Task: estimate the HSE06 result for the trigonal BrCuINa (11-20) surface [P3m1] (6.5 Å film).
Answer: electron affinity χ 2.4 eV

Task: estimate the MACE-MPA-0 (machine-learned potential) result for the neutral niobium self-interstitial in hexagonal C2GaNb4P [P-6m2] (32-atom cell, from the pure elements).
Answer: ΔE_f 1.4 eV

Task: estimate the r2SCAN+rVV10 result for a neutral manganese-on-nickel antisite (site 2 of 5) in tetragonal MnNi14V [P4/mmm] (32-atom cell) (remark: doubtful).
Answer: D(E) averaged from about 0.4 eV below to about 0.4 eV above E_F 0.928 states/eV per atom, spin polarization around the Fermi energy -51.81 %, total spin moment per cell 24.91 Bohr magnetons and highest spin magnetic moment among all atomic sites 3.707 Bohr magnetons

Q: What does r2SCAN give for the rhombohedral AuBi2Pt (11-20) surface [R-3m] (4.0 Å film)?
A: The E_surf is 0.6 J/m^2.

Task: estimate the r2SCAN result for Sc2NiPtPd2ZnCd [I212121].
Answer: avg. distance from Ni to its 12 NNs 2.823 angstrom

Q: What does PBEsol give for the (100) surface of Ag5Zn2Ga4 [C2/m] (9.2 Å film)?
A: The work function is 4.5 eV.

Q: What does r2SCAN give for monoclinic Li3O4Os [C2/m] (remark: not the ground state)?
A: The computed band gap is 0.0 eV.

Q: What does HISS give for cubic AuMn2S4 [Fd-3m]?
A: The D(E) averaged from about 0.4 eV below to about 0.4 eV above E_F is 0.299 states/eV per atom, the spin polarization around the Fermi energy is 99.14 % and the highest spin magnetic moment among all atomic sites is 4.138 Bohr magnetons.

Task: estimate the GW (G0W0 from r2SCAN) result for tetragonal CaF4Pd [I4/mcm].
Answer: computed E_gap (HOMO-LUMO) 4.733 eV

Task: estimate the r2SCAN+SOC result for tetragonal Ge2Lu2Mg [P4/mbm].
Answer: D(E) averaged from about 0.2 eV below to about 0.2 eV above E_F 0.228 states/eV per atom

Task: estimate the r2SCAN result for Al substituting for Fe in Cu3FeSe4 [P-43m] (1 in 4).
Answer: energy of substitution -0.7 eV

Task: estimate the r2SCAN result for hafnium-site zirconium in tetragonal HfNiSi2Ti [I-4m2] (1 in 5).
Answer: energy of substitution -0.4 eV

Q: What does r2SCAN give for the (100) surface of CaFeO3 [Pnma] (5.3 Å film)?
A: The E_surf is 0.9 J/m^2.

Q: What does PBEsol give for oxygen-site nitrogen in trigonal CdGeO6Te [P312] (1 in 18) (remark: doubtful)?
A: The computed max. energy gap near E_F is 0.768 eV.

Q: What does PBEsol give for a neutral cadmium vacancy defect (next to 6 Te) in monoclinic CdPb2SeTe2 [C2/m] (36-atom cell, from the pure elements)?
A: The ΔE_f is 1.4 eV.

Task: estimate the optB86b-vdW result for silicon-site germanium in tetragonal CaRh2Si2 [I4/mmm] (1 in 10).
Answer: D(E) averaged from about 0.4 eV below to about 0.4 eV above E_F 0.358 states/eV per atom

Q: What does optB88-vdW give for monoclinic CdGa2In2Se4Te4Zn [C2] (remark: doubtful: it includes the strain energy of another functional's geometry)?
A: The excess enthalpy over a mechanical mixture of C2 CdInGaSe2Te2 and C2 ZnInGaSe2Te2 is 2.116 meV/atom.

Task: estimate the BEEF-vdW result for orthorhombic AsFe5 [Cmmm].
Answer: computed band gap 0.0 eV

Task: estimate the rev-vdW-DF2 result for the hexagonal Al3Ca3IrSi2 (10-10) surface [P-62m] (17.8 Å film).
Answer: D(E) averaged from about 0.2 eV below to about 0.2 eV above E_F 0.615 states/eV per atom

Q: What does HSE06+D3(BJ) give for selenium-site zinc (site 2 of 2) in gamma-InSe (1 in 14)?
A: The computed max. energy gap near E_F is 0.496 eV and the computed E_gap (HOMO-LUMO) is 0.000 eV.
As measured, undoped InSe (γ, R3m) has a band gap of 1.25 eV (single crystal, 298 K, PL peak energy, exfoliated multilayer flake about 20 nm thick, photoluminescence).

Q: What does AM05 give for cobalt-site beryllium in L12 CoPt3 (1 in 8) (remark: doubtful)?
A: The total spin moment per cell is 19.56 Bohr magnetons.

Task: estimate the HSE06 result for the (10-11) surface of BaCa2P2 [P-3m1] (7.2 Å film).
Answer: E_surf 0.5 J/m^2

Q: What does PET-OMat-S (machine-learned potential) give for the (10-10) surface of ZrNiGe [P63mc] (7.1 Å film)?
A: The E_surf is 2.0 J/m^2.

Q: What does PBEsol give for a neutral copper interstitial defect in monoclinic Ca2O8Ru3 [C2/m] (26-atom cell)?
A: The largest atomic shift in the host crystal is 0.198 angstrom.

Q: What does EAM (force field) give for Ni2Cu7 [P-31m]?
A: The elastic stiffness coefficient c44 is 47.06 GPa, the Poisson's ratio (Voigt–Reuss–Hill average) is 0.332, the isotropic aggregate V_P is 5.007 km/s, the aggregate shear-wave velocity V_S is 2.509 km/s and the Debye temperature Θ_D from the average sound velocity is 368.9 K.

Task: estimate the rVV10 result for NiSe [R-3m].
Answer: V/N 19 Å3/atom
Experimentally, NiSe (P63/mmc) has a volume of 15.55 Å³/atom (diffraction).

Q: What does HSE06 give for a neutral iodine vacancy defect (4-fold site) in rhombohedral I6In2KY [R3] (30-atom cell)?
A: The average outward displacement of the defect's nearest neighbors is 0.605 angstrom and the largest atomic shift in the host crystal is 3.356 angstrom.

Q: What does PBEsol give for the (100) surface of V7Ru [I4/mmm] (8.4 Å film)?
A: The D(E) averaged from about 0.2 eV below to about 0.2 eV above E_F is 1.134 states/eV per atom.

Task: estimate the LDA result for the (010) surface of PbSnSSe [Cm] (18.8 Å film).
Answer: VBM depth below vacuum 4.7 eV

Task: estimate the MACE-MPA-0 (machine-learned potential) result for cubic Mg2NSc6 [Fm-3m].
Answer: heat of formation -0.4 eV/atom

Task: estimate the LDA result for the orthorhombic AuRb3Sn4 (100) surface [Pmmn] (14.1 Å film) (remark: doubtful: it includes the strain energy of another functional's geometry).
Answer: E_surf 0.3 J/m^2

Task: estimate the PBEsol result for a neutral gallium vacancy defect in cubic GaMn2W [Fm-3m] (32-atom cell).
Answer: D(E) averaged from about 0.4 eV below to about 0.4 eV above E_F 0.752 states/eV per atom, spin polarization around the Fermi energy -58.36 %, total spin moment per cell 10.55 Bohr magnetons and highest spin magnetic moment among all atomic sites 1.226 Bohr magnetons